When YMnO3 (P63cm) is calculated with PBE+D3, the formation energy is -2.73 eV per atom.
When K₂CuGa₃Se₆ (C2/c, monoclinic) is calculated with GGA-PBE, the formation energy is -0.81 eV per atom.
We ran r2SCANh on D024 ZrPd₃ and found that its formation energy is -0.91 eV per atom. In the lab, it shows a formation enthalpy of -337.6 kJ/mol (powder, direct synthesis calorimetry).
When FeSi-type PtAl is calculated with SCAN, the formation energy is -1.30 eV per atom. As measured, it has a formation enthalpy of -199.9 kJ/mol (quoted from the de Boer and Pretorius compilations).
We ran AM05 on CeB₄ (P4/mbm, tetragonal) and found that its formation energy is -0.63 eV per atom.
We ran PBE0 on LuCo3B2 (P6/mmm) and found that its formation energy is -0.29 eV per atom.
When BaGa₄Se₇ (Pc, monoclinic) is calculated with BEEF-vdW, the formation energy is -0.89 eV per atom.
We ran HSE06 hybrid DFT on Sr₅Nb₄O₁₅ (P3̄c1, trigonal) and found that its formation energy is -3.03 eV per atom.
We ran GGA-PBE on MnPS₃ (C2/m, monoclinic) and found that its formation energy is -0.40 eV per atom.
When SmPd₂Al₃ (P6/mmm, hexagonal) is calculated with r2SCAN+D3, the formation energy is -0.90 eV per atom.
We ran RPBE on L10 TiRh and found that its formation energy is -0.73 eV per atom. As measured, TiRh (phase not stated) has a formation enthalpy of -143 kJ/mol (calorimetry at 1400 K, high-temperature mixing calorimetry).
We ran r2SCAN meta-GGA on orthorhombic CaSnO₃ and found that its formation energy is -2.50 eV per atom.
We ran r2SCAN+D4 on rock-salt SrTe (Fm-3m) and found that its formation energy is -2.04 eV per atom.
When Cr₂SiO₄ (Fddd, orthorhombic) is calculated with r2SCANh, the formation energy is -2.45 eV per atom.
When RbPb₂Cl₅ (P2₁/c, monoclinic) is calculated with HSE06+D3, the formation energy is -1.59 eV per atom.
We ran SCAN on cubic AlSb and found that its formation energy is -0.21 eV per atom. Experiment gives it a formation enthalpy of -50.2 kJ/mol (zincblende, 300 K).
We ran PBE+D3 on tetragonal PdS and found that its formation energy is -0.41 eV per atom. In the lab, PdS (P42/m) shows a formation enthalpy of -75 kJ/mol (298 K, thermochemical tables).
We ran r2SCAN+rVV10 on BiCdO2Cl (P21/m) and found that its formation energy is -1.44 eV per atom.
When spinel FeCr2S4 (Fd-3m) is calculated with r2SCAN0, the formation energy is -1.19 eV per atom. In the lab, FeCr2S4 (Fd-3m) shows a formation enthalpy of -566.8 kJ/mol (daubreelite, 298.15 K).
We ran revPBE on chalcocyanite (CuSO₄) (remark: it relaxed far from the starting structure) and found that its formation energy is -0.88 eV per atom. As measured, CuSO4 (Pnma) has a formation enthalpy of -771.4 kJ/mol (chalcocyanite, 298.15 K).
We ran vdW-DF3-opt2 on GdPd (Cmcm) and found that its formation energy is -0.89 eV per atom. In experiments on it, the formation enthalpy is -165 kJ/mol (298 K, high temperature calorimetry).
When calomel (HgCl) is calculated with PBE0, the formation energy is -0.67 eV per atom. As measured, it has a formation enthalpy of -63.32 kcal/mol for Hg2Cl2 (298.15 K).
We ran DFT-LDA on CaSi₂B₂O₈ (Pnma, orthorhombic) and found that its formation energy is -3.12 eV per atom.
When CsBiGeS₄ (P2₁/c, monoclinic) is calculated with PBE+D3, the formation energy is -0.72 eV per atom.
We ran GGA-PBEsol on wurtzite AgI and found that its formation energy is -0.19 eV per atom. Measurements on AgI (P63mc) find a formation enthalpy of -62 kJ/mol (hexagonal, 298 K).
When K2Hg3Sn2S8 (Aea2) is calculated with r2SCAN+D4, the formation energy is -0.66 eV per atom.
When BaIn₂O₄ (P2₁/c, monoclinic) is calculated with RPBE, the formation energy is -1.70 eV per atom.
When hexagonal perovskite Ba₅Nb₄O₁₅ is calculated with optB86b-vdW, the formation energy is -3.16 eV per atom.
We ran r2SCAN+rVV10 on Ag₂In₂GeSe₆ (Cc, monoclinic) and found that its formation energy is -0.45 eV per atom.
We ran PBE+D3 on L21 Ni₂HfGa and found that its formation energy is -0.58 eV per atom.
We ran optB88-vdW on B2 IrAl (Pm3̄m, cubic) and found that its formation energy is -0.95 eV per atom. Experiment gives IrAl (Pm-3m) a formation enthalpy of -185.5 kJ/mol (powder, direct synthesis calorimetry).
We ran PBE+D3 on RuO2 (P42/mnm) and found that its formation energy is -1.03 eV per atom. In the lab, it shows a formation enthalpy of -305 kJ/mol.